DFT results

MS2 gives Ba2FePtO6 [Fm-3m] a density of states N(E) averaged over approximately EF ± 0.2 eV of 0.395 states/eV per atom, a spin polarization P close to the Fermi level of -62.70 % and a largest local spin magnetic moment μ_spin of 3.931 μB. DFT-PBEsol predicts that SnFe₃ [Pm3̄n, No. 223] has a density of states N(E) averaged over approximately EF ± 0.2 eV of 0.739 states/eV per atom, a spin polarization P close to the Fermi level of -29.27 % and a largest local spin magnetic moment μ_spin of 2.404 μB. Experimentally, SnFe3 (P63/mmc) has an ordered moment of 2.2 μB (for Fe, saturation magnetisation). DFT-r2SCAN gives Pb₂TiLiO₆ [I4/m, No. 87] a density of states N(E) averaged over approximately EF ± 0.2 eV of 0.298 states/eV per atom. DFT-PBEsol predicts that Ga₂AgCuW₄ [Pm, No. 6] (+3% equibiaxial strain in (001)) has a density of states N(E) averaged over approximately EF ± 0.2 eV of 0.470 states/eV per atom, an energy relative to the unstrained structure of 24.24 meV/atom and a mean in-plane stress (negative in compression) of 7.411 GPa. HISS gives TiAg₂N₂ [P3̄m1, No. 164] a density of states N(E) averaged over approximately EF ± 0.2 eV of 0.191 states/eV per atom. DFT-r2SCAN gives SnCuNi₂ [Amm2, No. 38] a density of states N(E) averaged over approximately EF ± 0.2 eV of 0.596 states/eV per atom. DFT-PBEsol gives Sn₂AgSb [R3̄m, No. 166] (-1% equibiaxial strain in (0001)) a density of states N(E) averaged over approximately EF ± 0.2 eV of 0.428 states/eV per atom, a Fermi-surface average of vF of 9.536 10⁵ m/s, an energy relative to the unstrained structure of 0.565 meV/atom and a mean in-plane stress (negative in compression) of -0.345 GPa. DFT-r2SCAN gives Lu₆Te₂S [C2/m, No. 12] a density of states N(E) averaged over approximately EF ± 0.2 eV of 1.026 states/eV per atom.